DFT results

Within rev-vdW-DF2, Sb substituting for P in SrAuP (Immm) (1 in 8) (remark: doubtful) is found to have an average DOS within approximately ±0.4 eV of the Fermi level of 0.126 states/eV per atom.

A (001) surface slab of NiCu (~12 Å thick, outermost Cu replaced by Mn) was studied in hybrid DFT (HSE06) (remark: doubtful), where its WF equals 4.22 eV.

Neutral Zr on the Ag site in ScZrIrAg (F-43m) (relative to the pure elements, supercell of 32 atoms) was studied in r2SCAN+SOC (remark: doubtful: it includes the strain energy of another functional's geometry), where its formation enthalpy equals 0.64 eV.

Within DFT-PBEsol, TiAuAl (P-6m2) is found to have an average DOS within approximately ±0.2 eV of the Fermi level of 0.807 states/eV per atom, an average electron speed at the Fermi level of 3.035 10⁵ m/s, a modulus of rigidity (Hill average) of 66.73 GPa, a Young's modulus E in the Hill approximation of 173.2 GPa, an elastic constant C<sub>11</sub> of 260.0 GPa and an elastic constant C<sub>12</sub> of 126.0 GPa.

Within DFT-PBEsol, AuAg<sub>2</sub>SiSe<sub>4</sub> (I-42m) is found to have an average DOS within approximately ±0.4 eV of the Fermi level of 0.463 states/eV per atom.

2H-WSe2 (P63/mmc) was studied in rev-vdW-DF2, where its hole effective mass m<sub>h</sub>* harmonically averaged over directions equals 0.895 mₑ. Measurements on WSe2 (1H monolayer, P63/mmc) find a hole mass of 0.4 m_e (monolayer, doped, scanning SET compressibility).

Within optB88-vdW, a Zn-for-Ga substitution in LaPd<sub>4</sub>Ga (Cmmm) (1-in-6 replacement) (remark: doubtful: it includes the strain energy of another functional's geometry) is found to have a substitution energy of 0.35 eV.

A Mg-for-Bi substitution in Ba<sub>2</sub>BiNbO<sub>6</sub> (C2/c) (1-in-4 replacement) was studied in r2SCAN+rVV10 (remark: doubtful: it includes the strain energy of another functional's geometry), where its substitution energy equals -3.04 eV.